NaCu3O2 (sodium copper oxide) (#166), external pressure of 2.5 GPa by GW (G0W0@PBE) => computed VBM–CBM gap 2.54 eV
BaSrTi2O6 (barium strontium titanium oxide) (#225), -1.6% [001] uniaxial strain by PBEsol => computed Eg^dir 1.684 eV; vs experiment: BaSrTi2O6 (alloy, Pm-3m): smallest direct gap = 3.96 eV (film, optical transmittance)
PbSrFeBiO6 (F-43m) by r2SCAN (remark: not the ground state; doubtful) => DOS near EF (about ±0.2 eV) 0.096 states/eV per atom, degree of spin polarisation around EF 41.03 %
Cd3SSeTe (#8), Cm ordering, 57% unlike pairs by PET-OMat-S (machine-learned potential) => E_f -0.56 eV per atom
Ti3Ta2Al11 intermetallic (#99), +3.6% [100] uniaxial strain by PET-OMAD-S (machine-learned potential) => V/N 15.8 Å3/atom
Pt by EAM (force field) => Hill-averaged shear modulus GH 62.09 GPa, VRH-averaged elastic modulus E 173.5 GPa, single-crystal elastic constant C11 341.7 GPa, single-crystal elastic constant C12 249.9 GPa, single-crystal elastic constant C44 76.03 GPa, Hill-averaged Poisson ratio 0.397; vs experiment: shear modulus = 61 GPa (fcc), Young's modulus = 172 GPa (in tension), C11 = 347 GPa (cubic, single crystal, 298 K), C12 = 250.7 GPa (fcc, 298 K), C44 = 76.5 GPa (single crystal, 300 K), Poisson's ratio = 0.39 (298 K)
Hf2TaSe6 (hafnium tantalum selenide) (#164) by vdW-DF => V/N 27.1 Å3/atom
cubic PbTiO3 by PBE (remark: without LO-TO splitting) => highest Γ-point phonon frequency 464 cm^-1; vs experiment: PbTiO3 (tetragonal perovskite, P4mm): highest zone-centre phonon = 626.8 cm⁻¹ (ceramic, 300 K, unpolarised Raman)